At the PBEsol level, tetragonal K₂PtH₄ in I4/mmm shows a calculated minimum direct band gap of 2.627 eV.
According to PBEsol, a (110)-oriented surface of tetragonal VNbO₄ in I4₁md (9.4 Å film) has a work function Φ of 5.3 eV.
According to PBE, a (110)-oriented surface of 3C-SiC (6.2 Å film, hydrogen-capped) has an electron affinity (EA) of 2.7 eV.
According to PBE0@PBE, a sheet of GeS in R3m (2 layers) has a calculated minimum direct band gap of 3.298 eV. Measurements on bulk GeS (Pnma) find a smallest direct gap of 1.59 eV (single crystal, 295 K, photoreflectance).